Computed values

| Crystal | Space group | Case | Method | Result | lab value |
|---|---|---|---|---|---|
| rock-salt CaTe | - | ε_[001] = -2%, uniaxial | PET-MAD-S 1.6 (machine-learned potential) | average volume per atom 32.1 Å3/atom | unstrained CaTe (Fm-3m): volume 31.93 Å³/atom (diffraction) |
| Sc2GaAlS5O | Cm | - | DFT (PBEsol) | average electron effective mass 0.46 m_e | - |